DFT results

formula, symmetry, system, method, remark, result, experimental value
hexagonal Ga2La, P6/mmm, in the unit cell of LaCu2, DFT (LDA), -, DOS near EF (about ±0.2 eV) 0.611 states/eV per atom; Fermi-surface average of vF 4.231 10⁵ m/s, -
orthorhombic TaZrSiGe, Pmm2, (010) plane strained biaxially by -0.5%, DFT-PBEsol, -, DOS near EF (about ±0.2 eV) 0.431 states/eV per atom; E(ε) − E(0) 0.563 meV atom⁻¹; direction-averaged in-plane stress σip (positive for tension) -0.919 GPa, -
orthorhombic TaSi2, Fddd, -, DFT (r2SCAN), -, DOS near EF (about ±0.2 eV) 0.231 states/eV per atom; melting temperature 2067 K, TaSi2 (P6422): melting point 2313 K
L12 Au3Ni, Pm-3m, -, WC, doubtful, DOS near EF (about ±0.2 eV) 0.564 states/eV per atom, -
orthorhombic TiHfGe2Si2, F222, -3% strain applied along the [100] axis, DFT (r2SCAN), -, DOS near EF (about ±0.2 eV) 0.326 states/eV per atom, -
tetragonal ZrTi2SrO6, P4/mmm, -, DFT-PBEsol, -, DOS near EF (about ±0.2 eV) 0.482 states/eV per atom; GH 61.50 GPa; Young's modulus E in the Hill approximation 167.1 GPa; elastic stiffness coefficient c11 346.1 GPa; elastic stiffness coefficient c12 117.1 GPa; elastic stiffness coefficient c13 117.3 GPa, -
orthorhombic Ta2CSi, Pmmn, -, DFT (r2SCAN), -, DOS near EF (about ±0.2 eV) 0.469 states/eV per atom, -
rhombohedral RuBiO3, R3m, -, DFT-PBE, -, DOS near EF (about ±0.2 eV) 0.606 states/eV per atom, -
WC-type NbN, P-6m2, -, DFT (LDA), -, DOS near EF (about ±0.2 eV) 0.124 states/eV per atom; GH 236.1 GPa; Young's modulus E in the Hill approximation 579.3 GPa; total energy with respect to the I41md structure -30.68 meV atom⁻¹, "NbN (hexagonal epsilon-NbN, P63/mmc): shear modulus 200.5 GPa (ceramic, 300 K, ultrasonic interferometry); NbN (ε, hexagonal, P63/mmc): Young's modulus 480 GPa"
trigonal TaSi3C4, P3m1, -, DFT-PBE, -, DOS near EF (about ±0.2 eV) 0.298 states/eV per atom; GH 119.0 GPa; Young's modulus E in the Hill approximation 299.1 GPa; elastic stiffness coefficient c11 421.1 GPa; elastic stiffness coefficient c12 105.7 GPa; elastic stiffness coefficient c13 79.33 GPa, -
rhombohedral Cu3Ag2, R-3m, -, AM05, -, DOS near EF (about ±0.2 eV) 0.286 states/eV per atom, -
perovskite-type Mn4C, Pm-3m, -, DFT-PBE, doubtful, DOS near EF (about ±0.2 eV) 0.780 states/eV per atom; maximum site-projected spin moment 3.321 μ_B, -
monoclinic TlAuCl4, C2/m, -, PBE+D3(BJ), doubtful, DOS near EF (about ±0.2 eV) 0.369 states/eV per atom, -
bcc Ag, -, -, LAK, -, DOS near EF (about ±0.2 eV) 0.271 states/eV per atom; Fermi-surface average of vF 14.81 10⁵ m/s; elastic stiffness coefficient c11 63.58 GPa; elastic stiffness coefficient c12 70.32 GPa; elastic stiffness coefficient c44 40.63 GPa, -
Sn4C3Ge, P3m1, "+2% uniaxial strain along [1-100], other dimensions held", rev-vdW-DF2, -, "DOS near EF (about ±0.2 eV) 0.236 states/eV per atom; E(ε) − E(0) 2.963 meV atom⁻¹; σ (uniaxial, tension positive) 2.569 GPa", -
Zr2Cd, I4/mmm, -, DFT-PBE, -, DOS near EF (about ±0.2 eV) 0.930 states/eV per atom, -